fergusonite YNbO$_{4}$, (010) surface, 10.9 Å thin film by PBEsol -> surface energy per unit area 1.30 J m-2
rock-salt BaS [No. 225], (001) surface, 12.9 Å thin film by HSE06@PBE -> calculated VBM–CBM gap 3.06 eV [measured: bulk BaS (NaCl type, Fm-3m): band gap 3.81 eV (single crystal, 2 K, indirect, X conduction band to Γ valence band)]
Li$_{2}$ZnCl$_{4}$ [No. 141], selenium incorporated on the chlorine sublattice, 1 out of 16 by PBEsol -> calculated energy gap between occupied and unoccupied states 0.000 eV
RuCuAl$_{12}$ [No. 38] by r²SCAN -> DOS within ~0.4 eV of E$_{F}$ 0.388 states/eV per atom
WSn$_{2}$ [No. 180], (0001) surface, 12.5 Å thin film by PBEsol -> work function 4.31 eV
B1 PbTe by PBE -> volume 35.3 Å³/atom [measured: volume 33.90 Å³/atom (diffraction)]
HfGeSi$_{4}$N$_{8}$ [No. 1] by AM05 (remark: doubtful: it includes the strain energy of another functional's geometry) -> ΔE$_{f}$ -0.86 eV/atom
RbH2PO4 [P21/m] by r²SCAN (remark: doubtful: it includes the strain energy of another functional's geometry) -> ΔE$_{f}$ -1.98 eV/atom [measured: RbH2PO4 (I-42d): formation enthalpy -1562.9 kJ/mol (298 K)]
TaW$_{2}$ZrSe$_{5}$S$_{3}$ [No. 6] by LDA -> DOS within ~0.4 eV of E$_{F}$ 0.503 states/eV per atom
Rb$_{12}$IClBr$_{10}$ [No. 12] by PET-MAD-S 1.6 (machine-learned potential) -> arithmetic mean of the Voigt and Reuss shear moduli 11.43 GPa, Young's modulus E in the Hill approximation 27.76 GPa, largest normal-mode wavenumber at the simulation cell's Brillouin-zone center 127.4 cm^-1, excess enthalpy over a mechanical mixture of C2/m Rb$_{6}$ClBr$_{5}$ and C2/m Rb$_{6}$IBr$_{5}$ -0.289 meV per atom, ν$_{H}$ 0.215, polycrystalline longitudinal sound velocity 2.859 km s⁻¹
marshite (CuI), tellurium incorporated on the iodine sublattice, 1 out of 16 by PBE -> substitution energy 0.44 eV
PbCdTe$_{2}$ [No. 166], (10$\bar{1}$0) surface, 5.2 Å thin film by r²SCAN -> IP 4.82 eV
L12 TiZn3 [Pm-3m], (111) surface, 11.1 Å film by LDA -> calculated VBM–CBM gap 0.00 eV
NaCl-type SnSe by SCAN -> ΔE$_{f}$ -0.37 eV/atom [measured: SnSe (Pnma): formation enthalpy -21.7 kcal/mol (298 K, hot-zone calorimetry)]
Au$_{5}$InSn$_{6}$ [No. 12], lead incorporated on the tin sublattice (next to 6 Au), Pb doping level: 16.7% by PBEsol -> DOS within ~0.4 eV of E$_{F}$ 0.400 states/eV per atom
MoB$_{4}$ [No. 71], carbon incorporated on the boron sublattice, 1 out of 20 by PBEsol -> DOS within ~0.4 eV of E$_{F}$ 0.118 states/eV per atom
BiSbTe$_{3}$, 2D sheet by PBE+D3 -> calculated largest eigenvalue gap in the neighborhood of the Fermi level 0.863 eV, calculated energy gap between occupied and unoccupied states 0.863 eV
AuSb$_{2}$ [No. 205], (001) surface, 6.8 Å thin film by PBE (remark: doubtful: the cells may differ in a second way, such as a distortion that only some of them made, so their differences needn't come from the stated change) -> height difference between the highest and lowest nuclei in the film 4.988 Å
HfZrSi$_{2}$O$_{8}$ [No. 82], nitrogen incorporated on the oxygen sublattice (site 1 of 2), 1 out of 16 by PW91 (remark: doubtful: it includes the strain energy of another functional's geometry) -> substitution energy 4.49 eV
B2 TiZn [No. 221], (110) surface, 6.6 Å thin film by PBEsol -> mean nearest-neighbour distance 2.662 Å, height difference between the highest and lowest nuclei in the film 4.471 Å, minimum distance between any two atoms 2.638 Å
SnSSe [No. 12], 2D sheet, 2-layer-thick film by RPBE+D3 -> CBM depth below vacuum 5.12 eV
alpha-quartz SiO2 [P3221], (0001) surface, 9.2 Å film by r²SCAN+rVV10 -> IP 8.76 eV [measured: SiO2 (amorphous): ionisation energy 9.4 eV]
monoclinic NiWO$_{4}$ by PBEsol -> ΔE$_{f}$ -1.70 eV/atom [measured: formation enthalpy -1127 kJ/mol]
Al$_{5}$P$_{3}$As$_{2}$ [No. 44], (100) surface, 3.9 Å thin film by PBE+D3 -> calculated min. direct gap 2.242 eV
NbPt2Si3 [Pmc21], neutral Si vacancy (next to 1 Nb, 5 Pt and 2 Si), 24-atom cell, from the pure elements by PET-OMat-S (machine-learned potential) -> ΔE$_{f}$ 2.19 eV
Ca$_{2}$Be$_{4}$As$_{3}$P [No. 1] by PBE+D3 -> calculated largest eigenvalue gap in the neighborhood of the Fermi level 0.614 eV, calculated energy gap between occupied and unoccupied states 0.614 eV
W$_{2}$GeSi$_{3}$ [No. 38], neutral vacancy on the silicon sublattice (next to 5 Si and 5 W), 36-atom supercell, referenced to the pure elements by PBEsol (remark: doubtful: it includes the strain energy of another functional's geometry) -> ΔE$_{f}$ 2.83 eV
CoNiCu [Imm2] by optB88-vdW -> volume 11.2 Å³/atom
InAlSb$_{2}$ [No. 156], (11$\bar{2}$0) surface, 8.9 Å thin film by HSE06@PBE -> calculated VBM–CBM gap 1.50 eV
CrMnTe$_{2}$ [No. 160] by MACE-MPA-0 (machine-learned potential) -> elastic stiffness constant C$_{44}$ 7.81 GPa, ν$_{H}$ 0.378, polycrystalline longitudinal sound velocity 3.271 km s⁻¹, aggregate shear-wave velocity V$_{S}$ 1.447 km s⁻¹, Θ$_{D}$ (elastic) 153.4 K
Fe$_{2}$Ni$_{2}$AuCu [No. 6] by PBE -> DOS within ~0.4 eV of E$_{F}$ 0.886 states/eV per atom, DOS spin polarization near E$_{F}$ -57.98 %, max. atomic spin moment m$_{s}$ 2.692 μ_B
Ti3TaAl8 [Imm2] by MS2 -> DOS within ~0.4 eV of E$_{F}$ 0.443 states/eV per atom